Simulation summary

ordered Hf0.8Zr0.2N (space group Immm, #71), O incorporated on the N sublattice (site 3 of 3), 10% O by DFT-PBE => electronic density of states near the Fermi level (within about 0.4 eV) 0.320 states/eV per atom
SiO2 (space group Pna21, #33), (010)-oriented surface, 14.1 Å film by DFT-PBEsol => calculated lowest direct bandgap 3.861 eV [expt.: bulk SiO2 (P42/mnm): optical gap = 8.75 eV (single crystal, 290 K, optical absorption threshold)]
Mg2AsI (space group P3m1, #156), Li incorporated on the Mg sublattice (3-fold site), under -0.75% of biaxial strain in the (0001) plane (on the ordered crystal's own axes), 1 in 18 by PET-MAD-S 1.6 (machine-learned potential) => energy of substitution 1.14 eV
Si2CGe (space group P3m1) by DFT-PBEsol => unit cell dimension a 3.484 Å, lattice constant c 11.80 Å
ScVB2 (space group P21/m, #11), (010)-oriented surface, 4.6 Å film by r²SCAN+rVV10 => work function φ 3.74 eV
LiNbO3-type LiTaO3 by DFT-PBE => crystallographic density Dx 7.225 g/cc, mean NN distance 1.956 Å, unit cell dimension a 5.193 Å, lattice constant c 13.93 Å, mean nearest-neighbour (NN) distance of tantalum for a coordination number of 3 1.929 Å [expt.: density = 7.454 g/cm³ (trigonal, 298 K, X-ray density), a = 5.153, c = 13.755 Å (rhombohedral)]
4H-Ge (space group P63/mmc, #194), (10-10)-oriented surface, 13.9 Å film, hydrogen-capped by DFT-PBEsol => surface energy referenced to the bulk and molecular H2 0.321 J/m^2
Na2LaLuO4 (space group I-4m2) by DFT-PBE => crystallographic density Dx 6.011 g/cc, mean NN distance 2.295 Å, unit cell dimension a 4.662 Å, lattice constant c 10.78 Å, mean nearest-neighbour (NN) distance of lanthanum for a coordination number of 6 2.419 Å, mean nearest-neighbour (NN) distance of lutetium for a coordination number of 6 2.290 Å
Sn7S2Se5 (space group C2/m, #12), (100)-oriented surface, 8.4 Å film by DFT-r2SCAN => VBM depth below vacuum 4.63 eV
zinc-blende InSb, (110)-oriented surface, 14.1 Å film by DFT-PBE => E_vac − E_CBM 4.12 eV [expt.: electron affinity = 4.59 eV (single crystal, (110) face, photoelectric threshold minus gap)]
TaMoS2Se2 (space group P3m1, #156), neutral Se-on-S antisite defect (next to 3 Mo), 24-atom cell, from the pure elements by PET-OMat-S (machine-learned potential) (remark: doubtful: it includes the strain energy of another functional's geometry) => defect formation energy 0.31 eV
PbCdTeSO6 (space group Pm) by DFT-PBEsol => average electron effective mass 1.03 m_0
ordered InP0.5As0.5 (space group P3m1, #156), (11-20)-oriented surface, 10.7 Å film by HSE03 => calculated bandgap energy 1.45 eV
In2AlNSb2 (space group P3m1, #156), (11-20)-oriented surface, 6.2 Å film by optB88-vdW => VBM depth below vacuum 4.74 eV
ordered W0.5Mo0.5Se2 (space group P-6m2, #187), Sb incorporated on the W sublattice, 1 in 4 by DFT-PBE (remark: doubtful: it includes the strain energy of another functional's geometry) => energy of substitution 4.32 eV
ordered Sb2S1.5Se1.5 (space group Pmc21, #26), two-dimensional (2D) nanosheet, 1 layer by HSE06@PBE (remark: doubtful) => VBM depth below vacuum 5.82 eV
stibnite Sb2S3 (space group Pnma, #62), two-dimensional (2D) nanosheet, 3 layers by r²SCAN+rVV10 => VBM depth below vacuum 5.62 eV
RuO2, (100) film, about 9 Å thick, with Se for the outermost O by DFT-PBEsol => electronic density of states near the Fermi level (within about 0.2 eV) 0.613 states/eV per atom
rhombohedral BiFeO3 (space group R3c) by DFT-r2SCAN => maximum local spin moment 3.747 Bohr magnetons [expt.: ordered moment = 3.8 μB (for Fe, approximate)]
Na2Au (space group I4/mcm, #140), (101)-oriented surface, 11.2 Å film by PET-MAD-S 1.6 (machine-learned potential) => surface formation energy 0.42 J/m^2
HfS2 (space group P63/mmc, #194), two-dimensional (2D) nanosheet, 1 layer by DFT (LDA) => E_vac − E_CBM 6.12 eV
LiI (space group Fm-3m, #225), (110)-oriented surface, 8.4 Å film by HSE06@PBE => calculated lowest direct bandgap 4.610 eV [expt.: bulk LiI (NaCl structure, Fm-3m): band gap = 6.1 eV]
BiS2 (space group C2/m, #12), (001)-oriented surface, 22.0 Å film by DFT-PBE => VBM depth below vacuum 5.05 eV
Sc2Ge2S5 (space group P-3m1), sheet, 1 layer by DFT (LDA) => VBM depth below vacuum 6.29 eV